First-principles data

compound & space group & system & theory & remark & result & measured \\
\hline
Bi2SSeTe & R3m & R3m configuration, 50% heteroatomic pairs & PBE+D3(BJ) & - & ρ 7.522 g/cm3; mean nearest-neighbour distance 2.916 Å; lattice constant a 8.342 Å; cell parameter along the c axis 28.86 Å & - \\
Al6PAs3Sb2 & P3m1 & at 6 GPa & DFT-PBE & - & theoretical VBM–CBM gap 0.52 eV & - \\
marcasite-type iron diselenide & Pnnm, orthorhombic & - & DFT (LDA) & - & arithmetic mean of the Voigt and Reuss shear moduli 110.3 GPa; VRH Young's modulus 265.8 GPa & - \\
Sb2SeTe2 & - & sheet & HSE06@PBE & - & theoretical VBM–CBM gap 1.21 eV & - \\
NiIn2S4 & Fd-3m & - & DFT-PBEsol & not the ground state & density of states within about 0.4 eV of the Fermi energy 0.648 states/eV per atom; spin polarisation in the vicinity of the Fermi level -29.51 %; maximum site-projected spin moment 0.814 μB & - \\
α-titanium & P6$_3$/mmc, hexagonal & - & DFT (r2SCAN) & - & density of states within about 0.2 eV of the Fermi energy 0.899 states/eV per atom; mean carrier speed at the Fermi energy 3.166 10⁵ m/s & - \\
Hf2Rh3Zn3 & P4mm & +1.5% biaxial strain in the (001) plane & PET-OMAD-S (machine-learned potential) & - & strain-induced change in total energy 4.312 meV per atom; half-trace of the in-plane stress tensor (compression negative) 3.018 GPa & - \\
GaAl$_3$Sb$_4$ & Amm2, orthorhombic & - & DFT (r2SCAN) & - & incompressibility 55 GPa & - \\
BST 50/50 & Fm$\bar{3}$m, cubic & under uniaxial strain of +3% in the [111] direction & RPBE & - & theoretical min. direct gap 1.784 eV & BaSrTi2O6 (alloy, Pm-3m): smallest direct gap 3.96 eV (film, optical transmittance) \\
CdHgS2 & P3m1 & +1% uniaxial strain along [0001] & DFT-PBE & - & strain-induced change in total energy 0.494 meV per atom; uniaxial stress (tension positive) 0.592 GPa & - \\
Al$_4$AsSb$_3$ & Cmmm, orthorhombic & - & DFT (r2SCAN) & - & E$_{form}$ 0.27 eV per atom & - \\
titanium(IV) oxide(B) & - & at 6 GPa & DFT-PBE & - & lattice constant a 12.14 Å; cell parameter along the b axis 3.721 Å; cell parameter along the c axis 6.551 Å; ρ 3.750 g/cm3; mean nearest-neighbour distance 1.847 Å; shortest bond length from O to its first coordination sphere 1.763 Å & TiO2 (C2/m): a = 12.179, b = 3.741, c = 6.525 Å (powder, diffraction, on the paper's own axes); TiO2 (TiO2(B), monoclinic, C2/m) at ambient pressure: density 3.73 g/cm³ \\